First-principles data

| crystal | symmetry | case | functional | remark | result | observed |
|---|---|---|---|---|---|---|
| InGa2Al3N6 | P3m1 | -2.25% biaxial strain in the (0001) plane | PBE0@PBE | - | calculated smallest direct gap 2.870 eV | - |
| N-Nb2O5 | C2/m | -3.6% biaxial strain in the (001) plane | r2SCAN+D3(BJ)-ATM | doubtful: the cell isn't fully relaxed | calculated smallest direct gap 2.668 eV | unstrained Nb2O5 (orthorhombic, Pbam): band gap 3.5 eV |
| rutile-type ZrO2 | P42/mnm | - | mBJ | - | calculated smallest direct gap 4.600 eV | ZrO2 (monoclinic, P21/c): smallest direct gap 5.3 eV (electron energy loss spectroscopy) |
| SrCaZnP2 | Cmc21 | - | HSE06 | - | calculated smallest direct gap 1.841 eV | - |
| C7H11NO4 | P21 | at 1 GPa | r2SCAN+rVV10 | - | calculated smallest direct gap 5.000 eV | - |
| vacancy-ordered double perovskite Cs2TeBr6 | - | - | r2SCAN0 | - | calculated smallest direct gap 3.804 eV | - |
| AgBiTe | C2/c | - | r2SCAN+SOC | - | calculated smallest direct gap 0.599 eV | - |
| Rb2Sn2PBi | P3m1 | - | TASK | - | calculated smallest direct gap 0.227 eV | - |
| Hg3PbTe4 | P-43m | - | EV93 | - | calculated smallest direct gap 0.901 eV | - |
| ZnSnF6 | R-3 | - | r2SCAN | - | calculated smallest direct gap 4.661 eV | - |
| InGa2AlAs4 | I-4 | - | HSE06 | - | calculated smallest direct gap 1.409 eV | - |
| double perovskite NaLa2TaO6 | - | - | revM06 | - | calculated smallest direct gap 7.947 eV | - |
| NaBaZnSb | F-43m | - | HSE06 | - | calculated smallest direct gap 1.209 eV; shear modulus (Hill average) 11.78 GPa; Young's modulus (Hill average) 30.57 GPa; elastic constant C11 43.86 GPa; elastic constant C12 15.90 GPa; elastic constant C44 10.50 GPa | - |
| WSn2S4Se2 | P-6m2 | - | TPSSh | doubtful: the step to a band edge, which was taken from another method's bands, may not hold here | calculated smallest direct gap 1.234 eV | - |
| Rb2InBiBr6 | Fm-3m | on the lattice of Rb2InBiI6 | evGW0@r2SCAN | - | calculated smallest direct gap 3.446 eV; median energy of the optical transitions 6.295 eV | - |
| Sr2Al2Te5 | P-3m1 | on the lattice of Ca2Al2Te5 | r2SCAN | - | calculated smallest direct gap 0.830 eV | - |
| NaBaP | F-43m | - | HSE06 | - | calculated smallest direct gap 2.366 eV; median energy of the optical transitions 4.516 eV | - |
| rock-salt ZnO | Fm-3m | -0.75% uniaxial strain along [001] | HSE06 | - | calculated smallest direct gap 3.913 eV; energy relative to the unstrained cell 0.232 meV/atom; uniaxial stress, positive in tension -1.092 GPa | unstrained ZnO (wurtzite, P63mc): band gap 3.4 eV (300 K) |
| C10H4N2S2 | P-1 | -0.5% biaxial strain in the (010) plane | HSE06+D3 | - | calculated smallest direct gap 3.007 eV; hole mass (harmonic mean over directions) 2.033 m_e | - |
| In4AlP4As | R3m | - | CAM-B3LYP | doubtful: the k-mesh, or the interpolation on it, may be too coarse | calculated smallest direct gap 4.582 eV | - |
| Ba4SbBr5 | C2/m | - | DD-RSH-CAM+SOC | - | calculated smallest direct gap 3.061 eV | - |
| Ge3Sn2Se2Te3 | C2/m | - | HISS | - | calculated smallest direct gap 0.214 eV | - |
| AgCuHgGeS4 | I-4 | -3% uniaxial strain along [100] | sX-LDA | - | calculated smallest direct gap 1.109 eV | - |
| Zr4Pt4SnGeSi2 | Pm | - | PBEsol | - | calculated smallest direct gap 1.187 eV | - |